First-principles data

At the PBEsol level, a sheet of CdZnCl4 shows a mean nearest-neighbour distance of 2.488 angstrom, a thickness between the outermost atoms of 2.838 angstrom, a length of lattice vector a of 3.661 angstrom, a b lattice parameter of 6.400 angstrom and an average nearest-neighbor distance at the 6-coordinate Zn site of 2.473 angstrom.
According to r2SCAN+rVV10, PbSi2CGe2 (P3m1, trigonal) (biaxial ε_∥ = -0.8%, (0001) plane) has a density of states N(E) averaged over approximately E_F ± 0.2 eV of 0.226 states/eV per atom, an elastic strain energy of 1.436 meV atom⁻¹ and a mean biaxial stress (tension positive) of -1.552 GPa.
Experimentally, unstrained NbN (δ, cubic, Fm-3m) has a band gap of 0 eV (a metal, no gap). According to PBE, WC-type NbN (biaxial ε_∥ = +1.2%, (10-10) plane) has a theoretical bandgap energy of 0.00 eV.
According to PBE, AuCuSb (P4/nmm) (on the lattice of AuCuAs) has a density of states N(E) averaged over approximately E_F ± 0.2 eV of 0.285 states/eV per atom.
At the GFN1-xTB (tight binding) level, SnSi3 (P2/m, monoclinic) shows a cell volume per atom of 24.0 Å³/atom.
According to MACE-MPA-0 (machine-learned potential), TiSiO4 (P2, monoclinic) has a softest optical mode frequency at q = 0 (negative if unstable) of 40.61 cm-1.
Experiment gives AlCr2C (P63/mmc) a density of 5.21 g/cm³ (ceramic) and a = 2.86, c = 12.82 Å (H phase). According to PBEsol, AlCr2C MAX phase (P63/mmc, hexagonal) has a density ρ of 5.507 g/cm^3, a mean nearest-neighbour distance of 2.116 angstrom, a length of lattice vector a of 2.812 angstrom, a c-axis length of 12.60 angstrom and an average nearest-neighbor distance at the 3-coordinate Cr site of 1.941 angstrom.
At the MACE-MPA-0 (machine-learned potential) level, Mn3GeC (Pm-3m, cubic) shows a formation energy of -0.14 eV per atom.
According to r2SCAN+D3(BJ), SnSiO4 (P21, monoclinic) (biaxial ε_∥ = +3%, (001) plane) has a theoretical E_g (direct) of 3.739 eV.
According to PBE+D4, ZnCd5S3Se3 (P3m1, trigonal) has a theoretical bandgap energy of 0.64 eV.
At the PBE level, SrAuAs (P63/mmc) (-3% biaxial strain in the (10-10) plane) shows a cell volume per atom of 24.4 Å³/atom.
According to SevenNet-l3i5 (machine-learned potential), TaNb (Cmmm) (+1.5% shear strain between [010] and [001]) (remark: without LO-TO splitting) has a highest Γ-point phonon frequency of 186 cm-1.
According to r²SCAN, PdNi3GeSi3 (Pm) (+1% biaxial strain in the (100) plane) has a density of states N(E) averaged over approximately E_F ± 0.2 eV of 0.273 states/eV per atom, an elastic strain energy of 2.195 meV atom⁻¹ and a mean biaxial stress (tension positive) of 2.638 GPa.
According to PBE, fluoroperovskite CaCsF3 has a cell volume per atom of 19.1 Å³/atom.
Experiment gives IrSi (Pnma) a volume of 13.99 Å³/atom (diffraction). At the r²SCAN level, IrSi (Pm-3m) shows a cell volume per atom of 13.3 Å³/atom.
At the r²SCAN level, NbTaHf6C8 (C2/m, monoclinic) (biaxial ε_∥ = -3%, (001) plane) (remark: doubtful) shows an elastic strain energy of 44.09 meV atom⁻¹.
At the LDA level, TiZrPb2O6 (Pmm2, orthorhombic) shows an electron band mass of 0.31 m0.
According to PBE, Co4NbTa (P-6m2, hexagonal) (biaxial ε_∥ = -0.8%, (0001) plane) has a length of lattice vector a of 4.728 angstrom, a c-axis length of 7.777 angstrom, a density ρ of 11.24 g/cm^3, a mean nearest-neighbour distance of 2.491 angstrom, a shortest bond length from Ta to its first coordination sphere of 2.768 angstrom and a longest Ta bond length in the first coordination shell of 2.914 angstrom.
At the PBE level, a sheet of GeSe (remark: without LO-TO splitting) shows a highest Γ-point phonon frequency of 227 cm-1.
According to PET-OMat-S (machine-learned potential), Pt6GeSi2 (P-62m, hexagonal) (biaxial ε_∥ = -2%, (0001) plane) has a cell volume per atom of 15.1 Å³/atom.
According to PBE, CaYScO4 (I4mm) has a reciprocal of the direction-averaged inverse hole effective mass of 1.380 m0.
At the PBEsol level, PtGe (I-4m2, tetragonal) shows a density of states N(E) averaged over approximately E_F ± 0.2 eV of 0.502 states/eV per atom.
At the AM05 level, In4AuNi6Pd (Pmm2, orthorhombic) (biaxial ε_∥ = +1.6%, (001) plane) shows a density of states N(E) averaged over approximately E_F ± 0.4 eV of 0.785 states/eV per atom.
According to SevenNet-l3i5 (machine-learned potential), K3Ta2NbO9 (P4/mmm) (+2.25% shear strain between [100] and [001]) has an elastic strain energy of 1.754 meV atom⁻¹ and a shearing stress (τ) of 1.896 GPa.
In experiments on SiC (α (hexagonal), P63mc), the density is 3.217 g/cm³. According to PBE, SiC (P3m1, trigonal) has a length of lattice vector a of 3.094 angstrom, a c-axis length of 12.66 angstrom, a density ρ of 3.171 g/cm^3, a mean nearest-neighbour distance of 1.895 angstrom, a shortest bond length from Si to its first coordination sphere of 1.894 angstrom and a longest Si bond length in the first coordination shell of 1.903 angstrom.
According to PBE+D3(BJ), CrVS4 (P-6m2) (-1.5% biaxial strain in the (0001) plane) has a cell volume per atom of 15.6 Å³/atom.
At the PBE level, HfNbGe2O8 (P-4m2) (on the lattice of HfNbTi2O8) shows a density of states N(E) averaged over approximately E_F ± 0.4 eV of 0.171 states/eV per atom.
According to B3LYP, InGaSeTe (R3m) (+1% biaxial strain in the (0001) plane) (remark: doubtful: the step to a band edge, which was taken from another method's bands, may not hold here) has a theoretical E_g (direct) of 0.372 eV.
At the r²SCAN level, GaBP2 (P-4m2, tetragonal) shows a formation energy of -0.27 eV per atom.
According to PBEsol, ScAlN2 (C2/m) (-3% uniaxial strain along [001]) has an ε_s of 37.2.
At the PBE level, Ba2HfZrO6 (P4/mmm) (at 12 GPa) shows a density ρ of 7.615 g/cm^3, a mean nearest-neighbour distance of 2.225 angstrom and an average nearest-neighbor distance at the 12-coordinate Ba site of 2.912 angstrom.
According to PBE, B27 TiSi (-3% axial strain along [100] at fixed cross-section) has a density of states N(E) averaged over approximately E_F ± 0.2 eV of 0.300 states/eV per atom, an elastic strain energy of 9.523 meV atom⁻¹ and a σ (uniaxial, tension positive) of -7.075 GPa.